{"compound": "Al2GaPAs2", "space_group": "P3m1, No. 156", "system": "biaxial ε∥ = +1.5%, (0001) plane", "method": "GGA-PBE", "volume [Å³ per atom]": 23}
{"compound": "GeSi3O8", "space_group": "C2, No. 5", "system": "biaxial ε∥ = +0.8%, (001) plane", "method": "PET-OMat-S (machine-learned potential)", "volume [Å³ per atom]": 16}
{"compound": "PdAu", "space_group": "R-3m", "system": "-1.5% biaxial strain in the (10-10) plane", "method": "GGA-PBEsol", "volume [Å³ per atom]": 16}
{"compound": "GeTaCSn", "space_group": "Pmm2, No. 25", "system": "under 10 GPa pressure", "method": "GGA-PBE", "volume [Å³ per atom]": 18}
{"compound": "TiSi2O6", "space_group": "C2", "method": "GGA-PBEsol", "volume [Å³ per atom]": 15}
{"compound": "Ni3Li2SbO8", "space_group": "R-3m, No. 166", "system": "biaxial ε∥ = +3%, (0001) plane", "method": "MACE-MPA-0 (machine-learned potential)", "volume [Å³ per atom]": 11}
{"compound": "NiIn2F4", "space_group": "I4/mmm, No. 139", "method": "GGA-PBEsol", "remark": "not the ground state", "volume [Å³ per atom]": 16}
{"compound": "Ge2STe", "space_group": "P4/mmm, No. 123", "system": "under 3 GPa pressure", "method": "GGA-PBE", "volume [Å³ per atom]": 23}
{"compound": "RuTa4N5", "space_group": "P-6m2, No. 187", "method": "PET-OMat-S (machine-learned potential)", "volume [Å³ per atom]": 11}
{"compound": "Nb2O5", "space_group": "I4/mmm, No. 139", "system": "under 5 GPa pressure", "measured": "Nb2O5 (C2/c) at ambient pressure: volume = 11.91 Å³/atom (diffraction)", "method": "GGA-PBE", "volume [Å³ per atom]": 18}
{"compound": "elpasolite YLiCs2Cl6", "system": "+1% uniaxial strain parallel to [110]", "measured": "unstrained YLiCs2Cl6 (Fm-3m): volume = 28.82 Å³/atom (diffraction)", "method": "optB88-vdW", "volume [Å³ per atom]": 29}
{"compound": "Ga4AsP3", "space_group": "P-43m, No. 215", "method": "revPBE+D3", "volume [Å³ per atom]": 22}
{"compound": "Co2LaSi", "space_group": "R-3m, No. 166", "method": "PW91", "volume [Å³ per atom]": 17}
{"compound": "wurtzite CdTe", "space_group": "P63mc", "system": "+1% biaxial strain in the (0001) plane", "measured": "unstrained CdTe (F-43m): volume = 34.01 Å³/atom (diffraction)", "method": "GGA-PBE", "volume [Å³ per atom]": 37}
{"compound": "HfSnO4", "space_group": "Cmmm", "method": "GGA-PBE", "volume [Å³ per atom]": 13}
{"compound": "Hf3SnO8", "space_group": "P3m1, No. 156", "method": "SevenNet-l3i5 (machine-learned potential)", "volume [Å³ per atom]": 30}
{"compound": "ScGe2SbS5", "space_group": "P3m1", "method": "LDA", "volume [Å³ per atom]": 20}
{"compound": "GaFe2InO6", "space_group": "P-3m1, No. 164", "system": "biaxial ε∥ = +1.5%, (10-10) plane", "method": "GGA-PBE", "volume [Å³ per atom]": 12}
{"compound": "Hg6S3Se2Te", "space_group": "P3m1, No. 156", "method": "Stillinger-Weber (force field)", "volume [Å³ per atom]": 27}
{"compound": "B2TaNbO8", "space_group": "I-4m2, No. 119", "system": "-1% uniaxial strain parallel to [110]", "method": "MACE-MPA-0 (machine-learned potential)", "volume [Å³ per atom]": 9}
{"compound": "Ge5C3", "space_group": "Pmm2, No. 25", "method": "PET-MAD-S 1.6 (machine-learned potential)", "volume [Å³ per atom]": 14}
{"compound": "Zr2Hf4C3N3", "space_group": "Cm, No. 8", "method": "r²SCAN", "volume [Å³ per atom]": 12}
{"compound": "Ge3Si2", "space_group": "R-3m, No. 166", "system": "biaxial ε∥ = -2.4%, (0001) plane", "method": "GGA-PBEsol", "volume [Å³ per atom]": 21}
{"compound": "CoSc3BC3", "space_group": "Cm, No. 8", "method": "LDA", "volume [Å³ per atom]": 11}